CdCePd in #189; LDA (VWN); mean density of states in a window of roughly ±0.2 eV centred on E$_{F}$: 2.759 states/eV per atom; spin polarization near E$_{F}$: 57.35 %; maximum site-projected spin moment: 0.510 μB
NbMoN2 in P63/mmc; WC; mean density of states in a window of roughly ±0.2 eV centred on E$_{F}$: 0.332 states/eV per atom
ZrHfSi$_{2}$ in #59; revPBE; mean density of states in a window of roughly ±0.2 eV centred on E$_{F}$: 0.417 states/eV per atom
Hf3Ta2 in P3m1; LDA; mean density of states in a window of roughly ±0.2 eV centred on E$_{F}$: 1.378 states/eV per atom
hafnium monophosphide in #194; SCAN; mean density of states in a window of roughly ±0.2 eV centred on E$_{F}$: 0.445 states/eV per atom; mean Fermi speed: 5.501 10⁵ m/s
gold titanium molybdenum oxide (Au2TiMoO6) in #123; r2SCAN (remark: doubtful); mean density of states in a window of roughly ±0.2 eV centred on E$_{F}$: 0.196 states/eV per atom
Fe3Ni4Hg in Pmmm; PBE; mean density of states in a window of roughly ±0.2 eV centred on E$_{F}$: 0.814 states/eV per atom; spin polarization near E$_{F}$: -56.58 %; maximum site-projected spin moment: 2.805 μB
YAl$_{2}$Ge$_{2}$ in #164; PBE; mean density of states in a window of roughly ±0.2 eV centred on E$_{F}$: 0.312 states/eV per atom; unscreened plasma energy averaged over polarisation directions: 4.657 eV; intraband plasma energy for polarisation parallel to the basal plane: 5.544 eV; c-axis Drude plasma frequency: 1.892 eV; bulk resistivity × MFP, directional mean: 18.31 10⁻¹⁶ Ω m²; in-plane ρ$_{0}$ × λ (⊥ c): 13.15 10⁻¹⁶ Ω m²
IrCo$_{2}$Si$_{6}$ in #71; revPBE; mean density of states in a window of roughly ±0.2 eV centred on E$_{F}$: 0.367 states/eV per atom
FePtNi$_{6}$ in #25; LDA; mean density of states in a window of roughly ±0.2 eV centred on E$_{F}$: 1.262 states/eV per atom; spin polarization near E$_{F}$: -68.44 %; maximum site-projected spin moment: 2.860 μB
Hg$_{4}$CBr$_{4}$ in #139; r2SCAN (remark: doubtful); mean density of states in a window of roughly ±0.2 eV centred on E$_{F}$: 0.135 states/eV per atom
B2 WMo in Pm-3m, -0.75% biaxial strain in the (001) plane; PBE+rVV10L; mean density of states in a window of roughly ±0.2 eV centred on E$_{F}$: 0.522 states/eV per atom; ΔE vs. the undeformed cell: 3.060 meV per atom; direction-averaged in-plane stress σ$_{ip}$ (positive for tension): -4.144 GPa
tin monocarbide in #166; LDA; mean density of states in a window of roughly ±0.2 eV centred on E$_{F}$: 0.133 states/eV per atom
CsCl-type ruthenium monosilicide in #221, P = 4.5 GPa; r2SCAN; mean density of states in a window of roughly ±0.2 eV centred on E$_{F}$: 0.107 states/eV per atom; H − H(P213): -7.07 meV per atom
gold in #225, under uniaxial strain of +1.6% in the [001] direction; PBEsol; mean density of states in a window of roughly ±0.2 eV centred on E$_{F}$: 0.285 states/eV per atom; mean Fermi speed: 13.37 10⁵ m/s; ΔE vs. the undeformed cell: 0.458 meV per atom; σ$_{uniaxial}$ (tensile > 0): 0.553 GPa
GeSi$_{6}$C in #6, (010) plane strained biaxially by +2%; GFN1-xTB (tight binding); mean density of states in a window of roughly ±0.2 eV centred on E$_{F}$: 0.144 states/eV per atom; ΔE vs. the undeformed cell: 8.843 meV per atom; direction-averaged in-plane stress σ$_{ip}$ (positive for tension): 3.604 GPa
Fe$_{3}$Co$_{3}$Ga$_{2}$C in #99, +1% biaxial strain parallel to (001), zero out-of-plane strain; PBE; mean density of states in a window of roughly ±0.2 eV centred on E$_{F}$: 0.650 states/eV per atom; spin polarization near E$_{F}$: -53.88 %; maximum site-projected spin moment: 2.505 μB
MgLa$_{2}$Ge$_{2}$ in #127, under uniaxial strain of -2% in the [110] direction; PBEsol; mean density of states in a window of roughly ±0.2 eV centred on E$_{F}$: 0.394 states/eV per atom; ΔE vs. the undeformed cell: 3.487 meV per atom; σ$_{uniaxial}$ (tensile > 0): -2.076 GPa
HfZr$_{2}$VN$_{4}$ in #99; WC; mean density of states in a window of roughly ±0.2 eV centred on E$_{F}$: 0.513 states/eV per atom; spin polarization near E$_{F}$: 31.93 %; maximum site-projected spin moment: 1.381 μB
Nb$_{2}$AsP in #44; PBE (remark: doubtful); mean density of states in a window of roughly ±0.2 eV centred on E$_{F}$: 0.172 states/eV per atom
anti-NiAs-type niobium(III) nitride, initial structure: NiAs type; PBE; mean density of states in a window of roughly ±0.2 eV centred on E$_{F}$: 0.305 states/eV per atom; mean Fermi speed: 4.610 10⁵ m/s; energy per atom referenced to the WC-type structure: 153.8 meV per atom
Pd in Fm-3m; SCAN; mean density of states in a window of roughly ±0.2 eV centred on E$_{F}$: 2.017 states/eV per atom; mean Fermi speed: 3.011 10⁵ m/s; Hill shear modulus: 42.21 GPa; Hill-averaged Young's modulus: 118.2 GPa; single-crystal elastic constant C11: 227.7 GPa; single-crystal elastic constant C12: 183.4 GPa; vs measured: shear modulus = 43 GPa (polycrystal, coarse-grained, fully dense), Young's modulus = 117 GPa (99.5% purity), C11 = 224 GPa (fcc), C12 = 176 GPa (single crystal, 300 K)
YC$_{6}$ in #221, at the lattice parameters of YB$_{6}$; WC; mean density of states in a window of roughly ±0.2 eV centred on E$_{F}$: 0.322 states/eV per atom
TiIrCo$_{2}$ in #123; LDA; mean density of states in a window of roughly ±0.2 eV centred on E$_{F}$: 1.059 states/eV per atom; mean Fermi speed: 3.200 10⁵ m/s